Ce2CoSi3 (P6/mmm): calculated and measured properties

Volume: calculated: r²SCAN 19.56 Å³/atom | lab: 19.89 Å³/atom (diffraction)